Task: estimate the optB86b-vdW result for alpha-BiB3O6.
Answer: unit cell dimension a 7.250 Å, lattice parameter b 4.857 Å, c lattice constant 6.529 Å and angle β between lattice vectors a and c 104.72 °
When it is measured, a = 7.116, b = 4.993, c = 6.508 Å (monoclinic, crystal structure from earlier work, on the paper's own axes).

Q: What does revTPSS give for AgAsSe2 (R-3m)?
A: The unit cell dimension a is 3.880 Å and the c lattice constant is 19.348 Å.
Measurements on it find a = 3.915, c = 20.376 Å (diffraction).

Task: estimate the rev-vdW-DF2 result for KH3Se2O6 (No. 60).
Answer: unit cell dimension a 16.004 Å, lattice parameter b 6.204 Å and c lattice constant 6.322 Å

Q: What does RPBE give for Cs2TlAgBr6 (Fm-3m)?
A: The unit cell dimension a is 11.625 Å.
Experiment gives Cs2TlAgBr6 (Fm-3m) a = 11.08 Å.

Q: What does B3LYP give for GdFeO3-type TiYO3?
A: The unit cell dimension a is 5.727 Å, the lattice parameter b is 7.693 Å and the c lattice constant is 5.371 Å.
As measured, it has a = 5.69, b = 7.583, c = 5.318 Å (orthorhombic perovskite (GdFeO3-type), single crystal, 20 K, Pnma setting, synchrotron single-crystal X-ray diffraction, on the paper's own axes).

Task: estimate the revTPSS result for Cr2Ca3Si3O12 garnet.
Answer: unit cell dimension a 12.035 Å
Experiment gives Cr2Ca3Si3O12 (Ia-3d) a = 11.999 Å (garnet, 299 K, X-ray diffraction).

Q: What does HSE06+D3 give for rock-salt HoN?
A: The unit cell dimension a is 4.800 Å.
Experimentally, it has a = 4.874 Å (NaCl type).

Task: estimate the LAK result for α-WCl6.
Answer: unit cell dimension a 6.123 Å and c lattice constant 16.742 Å
As measured, WCl6 (R-3) has a = 6.1, c = 16.71 Å (α).

Task: estimate the GGA-PBEsol result for hexagonal SnPt.
Answer: unit cell dimension a 4.124 Å and c lattice constant 5.439 Å
Experimentally, SnPt (P63/mmc) has a = 4.103, c = 5.428 Å (NiAs type).

Task: estimate the GGA-PBEsol result for W2BiEuO9 (No. 62).
Answer: unit cell dimension a 32.511 Å, lattice parameter b 5.660 Å and c lattice constant 3.943 Å
Experiment gives W2BiEuO9 (Pnma) a = 32.295, b = 5.652, c = 3.985 Å (293 K, diffraction, on the paper's own axes).

Task: estimate the optB88-vdW result for PtPr (No. 62).
Answer: unit cell dimension a 7.400 Å, lattice parameter b 4.633 Å and c lattice constant 5.772 Å

Task: estimate the LDA result for half-Heusler HfPdSn (F-43m).
Answer: unit cell dimension a 6.229 Å
As measured, it has a = 6.299 Å (diffraction).

Task: estimate the r²SCAN result for Pt3Co (No. 221).
Answer: unit cell dimension a 3.871 Å
When Pt3Co (Pm-3m) is measured, a = 3.831 Å (diffraction).

Q: What does r2SCAN+D3 give for C15 V2Hf?
A: The unit cell dimension a is 7.316 Å.
Experimentally, it has a = 7.382 Å (polycrystal, 295 K, powder X-ray diffraction).

Q: What does BEEF-vdW give for hcp Ho (P63/mmc)?
A: The unit cell dimension a is 3.592 Å and the c lattice constant is 5.587 Å.
Measurements on it find a = 3.578, c = 5.618 Å (hcp, 297 K).

Q: What does HSE give for Au2LaGe2 (No. 139)?
A: The unit cell dimension a is 4.483 Å and the c lattice constant is 10.413 Å.
Measurements on it find a = 4.422, c = 10.45 Å (ThCr2Si2-type tetragonal, 300 K, powder XRD).

Task: estimate the SCAN result for Ca4LaO10B3 (No. 8).
Answer: unit cell dimension a 8.125 Å, lattice parameter b 15.995 Å, c lattice constant 3.618 Å and angle β between lattice vectors a and c 101.36 °
Experimentally, it has a = 8.166, b = 16.076, c = 3.631 Å (295 K, powder XRD, on the paper's own axes).

Task: estimate the r2SCAN+D4 result for RbBO2 (No. 167).
Answer: unit cell dimension a 13.168 Å and c lattice constant 7.622 Å
Experimentally, it has a = 13.157, c = 7.743 Å (293 K, diffraction).

Q: What does rev-vdW-DF2 give for yellow-phase CsSnI3 (Pnma)?
A: The unit cell dimension a is 10.415 Å, the lattice parameter b is 4.733 Å and the c lattice constant is 17.681 Å.
Measurements on it find a = 10.35, b = 4.763, c = 17.684 Å (300 K, diffraction, on the paper's own axes).

Task: estimate the HSE06+D3 result for C14 Os2Y (No. 194).
Answer: unit cell dimension a 5.175 Å and c lattice constant 8.858 Å
In experiments on it, a = 5.307, c = 8.79 Å (hexagonal Laves C14, MgZn2-type, 300 K, powder XRD).

Q: What does r2SCAN0 give for aragonite-type BaCO3?
A: The unit cell dimension a is 6.398 Å, the lattice parameter b is 5.306 Å and the c lattice constant is 8.905 Å.
Measurements on it find a = 6.434, b = 5.316, c = 8.906 Å (diffraction, on the paper's own axes).

Task: estimate the r2SCAN-L result for AgBiP2Se6 (R-3).
Answer: unit cell dimension a 6.723 Å and c lattice constant 41.615 Å
Experimentally, AgBiP2Se6 (R-3) has a = 6.644, c = 39.636 Å (powder X-ray diffraction).

Q: What does HSE give for orthorhombic WTe2?
A: The unit cell dimension a is 3.461 Å, the lattice parameter b is 6.289 Å and the c lattice constant is 15.799 Å.
As measured, it has a = 6.282, b = 3.496 Å (orthorhombic Td, (literature setting, quoted experimental lattice constant, on the paper's own axes).

Q: What does LDA give for Sn3Y5 (No. 193)?
A: The unit cell dimension a is 8.780 Å and the c lattice constant is 6.411 Å.
As measured, it has a = 8.902, c = 6.536 Å (hexagonal, hP16).